Experimentally, unstrained MnCo2Si (Fm-3m) has a volume of 11.09 Å³/atom (diffraction). When Heusler MnCo2Si (space group Fm-3m) (+1.2% biaxial strain in the (001) plane) is calculated with r2SCAN, the V/N is 11.0 Å3/atom.

When Rb2CaHgF6 (space group Fm-3m) is calculated with HSE12, the computed band gap Eg is 5.84 eV.

We ran r2SCAN on RbCeS2 (space group R-3m) (+6.75% shear strain between [11-20] and [0001]) and found that its net spin moment is 0.25 μB/atom.

We ran r2SCAN+D4 on C5H10N2Te2 (space group C2/c) and found that its V/N is 11.0 Å3/atom.

We ran r2SCAN on neptunium dodecaboride (space group Fm-3m) and found that its electronic DOS in a window of about ±0.4 eV centered on the Fermi energy is 0.327 states/eV per atom, its spin polarization ratio near the Fermi energy is 66.77 % and its largest single-site spin moment (m_max) is 3.431 Bohr magnetons.

We ran PET-OMAD-S (machine-learned potential) on 2H-LiTaS2 (space group P63/mmc) (-0.5% uniaxial strain along [1-100]) and found that its V/N is 15.2 Å3/atom.

We ran PBEsol+DMFT on W2Fe3Sb (space group P63/mmc) and found that its largest persistent d-electron local moment in the paramagnet is 0.920 Bohr magnetons, its largest unscreened (instantaneous) d-shell local moment is 1.932 Bohr magnetons and its QP mass enhancement is 2.060.

When Ba5Sb2OSe (space group P4/mmm) is calculated with r2SCAN, the photon energy at which the absorption coefficient reaches 10 μm⁻¹ is 1.800 eV, the R at 589 nm is 29.91 %, the index of refraction at 589 nm is 3.185, the k at 589 nm is 0.815, the index of refraction at 193 nm is 1.322 and the k at 193 nm is 1.727.

When Mg2TaN3 (space group C2/c) (+1.5% uniaxial strain along [010]) is calculated with HSE06, the computed direct gap Eg,dir is 3.458 eV, the hole effective mass (harmonic mean over directions) is 0.590 mₑ, the strain-induced change in total energy is 1.000 meV per atom and the tension-positive uniaxial stress is 1.851 GPa.

When SnGeSeTe (space group R3m) is calculated with LDA (remark: without LO-TO splitting), the top zone-centre optical mode is 177 1/cm.

We ran HISS on CeCuHf2N4 (space group Cmcm) and found that its largest single-site spin moment (m_max) is 0.915 Bohr magnetons.

We ran PBEsol on CoRuNi2Cu8 (space group I4/mmm) and found that its lowest ω_opt(Γ) (< 0 if imaginary) is 91.34 1/cm.